crystal	space group	system	experiment	functional	remark	result
ordered Ge0.4Si0.6	Cm	point defect B_Si (next to 1 Ge and 3 Si), 1 in 18	-	PET-MAD-S 1.6 (machine-learned potential)	-	substitution energy 0.55 eV
RuCo	P2/m	-	-	PW91	doubtful: it includes the strain energy of another functional's geometry	formation energy 0.18 eV per atom
TiSSe	P-3m1	-	-	DFT-LDA	doubtful	density of states within about 0.4 eV of the Fermi level 0.329 states/eV per atom
HfO2	P42/nmc	(100) facet, 10.8 Å film	-	HSE06@PBE	-	ionization potential 7.05 eV
ordered SnS1.25Se0.75	Pm	isolated sheet, 2 layers	bulk SnS1.25Se0.75 (alloy, P-3m1): optical gap = 1.71 eV (300 K, piezoreflectance)	PBE+D3(BJ)	-	theoretical band gap 0.89 eV
1T-SnSe2	-	isolated sheet, 2 layers	bulk SnSe2 (P-3m1): band gap = 1.05 eV (approximate value)	HSEsol	-	theoretical band gap 1.26 eV
YAlO3	Pnma	neutral Al vacancy, 40-atom cell	-	AM05	-	net spin moment of the cell 3 μB; largest spin moment on one atom 0.426 μB
ordered Sn0.25Si0.25Ge0.5	P-4m2	-	-	GFN1-xTB (tight binding)	-	volume 25.2 Å³ per atom
Bi2O2Se	I4/mmm	(101) facet, 7.5 Å film	-	DFT-LDA	-	electron affinity 3.48 eV
Th3Si2	P4/mbm	(101) surface, 5.4 Å film	-	r²SCAN+SOC	doubtful: it includes the strain energy of another functional's geometry	surface energy 1.59 J/m²
CuPt-ordered InAs0.5Sb0.5	-	(11-20) facet, 8.9 Å film	-	r2SCAN meta-GGA	-	mean distance to the nearest neighbour 2.681 Å; distance between the film's outermost nuclei 7.671 Å; shortest distance between two atoms 2.624 Å
Bi2NbVO8	I-4m2	-	-	LDA+U	-	hole mass (harmonic mean over directions) 0.713 m_e; energy of mixing from BiVO4 and BiNbO4 in the I41/amd structure 2.411 meV/atom